DFT results

crystal & symmetry & system & method & remark & mean atomic volume [Å^3/atom] & observed \\
\hline
Bi2TiAlO6 & P4/mmm & - & SevenNet-l3i5 (machine-learned potential) & - & 11.6 & - \\
Al7Te10 & R32 & +0.5% biaxial strain in the (10-10) plane & PET-OMat-S (machine-learned potential) & - & 34.4 & - \\
W2Ni3Si & P63/mmc & - & DFT-PBE & - & 12.3 & - \\
Ti2MoFe & P2/m & - & DFT-PBEsol & - & 13.9 & - \\
BaTi2HfO6 & R3 & - & PET-OMat-S (machine-learned potential) & - & 12.8 & - \\
MgTiO3 & C2/m & +2% biaxial strain in the (001) plane & rigid-ion Morse (force field) & - & 11.6 & unstrained MgTiO3 (R-3): volume = 10.25 Å³/atom (diffraction) \\
wurtzite MgTe & P63mc & +1.5% biaxial strain in the (10-10) plane & DFT-PBEsol & - & 33.9 & unstrained MgTe (P63mc): volume = 32.42 Å³/atom (diffraction) \\
AuGaSeTe & I212121 & - & DFT (LDA) & - & 26.0 & - \\
Hg2MgTe3 & P3m1 & - & AM05 & - & 35.5 & - \\
Cs2Ni3P2I2 & Fmm2 & at 1 GPa & PET-OMAD-S+D3(BJ) (machine-learned potential) & doubtful: it relaxed to a cell whose proportions differ from the given one's by over 8% & 24.3 & - \\
Ta2WReS8 & Pmm2 & -1% biaxial strain in the (010) plane & PBE+D3(BJ) & - & 17.5 & - \\
In3GaTeSe3 & Pm & - & PET-MAD-S 1.6+D3(BJ) (machine-learned potential) & - & 29.4 & - \\
Zn5Ga & R32 & - & DFT-PBE & - & 16.4 & - \\
GaBP2 & P-4m2 & - & revPBE & - & 16.4 & - \\
Pb3SSeTe & P3m1 & - & DFT (LDA) & - & 28.6 & - \\
Pt4Pd & C2/m & -0.5% biaxial strain in the (001) plane & MACE-MPA-0 (machine-learned potential) & - & 15.6 & - \\
In2GaAlSe6 & P-6m2 & - & DFT-PBEsol & - & 24.3 & - \\
Mn3RuGe4 & R3 & at 4 GPa & SevenNet-0 (machine-learned potential) & - & 13.3 & - \\
Fe3Co2Pt & Imma & - & DFT-PBE & - & 12.4 & - \\
cristobalite-type BPO4 & I-4 & - & DFT-PBEsol & - & 10.7 & volume = 10.38 Å³/atom (diffraction) \\
Sc3InAlN5 & I4mm & +1% biaxial strain in the (110) plane & PET-MAD-S 1.6+D3(BJ) (machine-learned potential) & - & 11.1 & - \\
rutile tungsten dioxide & - & +2.4% biaxial strain in the (001) plane & PET-OMAD-S (machine-learned potential) & - & 11.4 & unstrained WO2 (P21/c): volume = 11.09 Å³/atom (diffraction) \\
Hg2Zn5S6Te & R3m & - & Stillinger-Weber (force field) & - & 22.6 & - \\
cubic cesium lead trifluoride & - & +0.75% biaxial strain in the (001) plane & DFT (LDA) & - & 21.5 & unstrained CsPbF3 (Pm-3m): volume = 22.12 Å³/atom (diffraction) \\